compound  symmetry  system  lab value  theory  remark  result
BaBiBS4  C2/m  -  band gap 2.34 eV (experimental value quoted from Geng et al.)  SCAN  -  calculated band gap 2.20 eV
alpha-PbO2-type calcium chloride  -  -  -  r2SCAN  without LO-TO splitting  ω_max(Γ) 258 cm^-1
ordered Mg0.5Hg0.5S  I-42d  -  -  r2SCAN-L  -  average electron effective mass 0.21 m_e
WMo3Te8  Imm2  -1.5% biaxial strain in the (010) plane  -  r2SCAN+rVV10  -  lowest ω_opt(Γ) (< 0 if imaginary) 23.46 cm^-1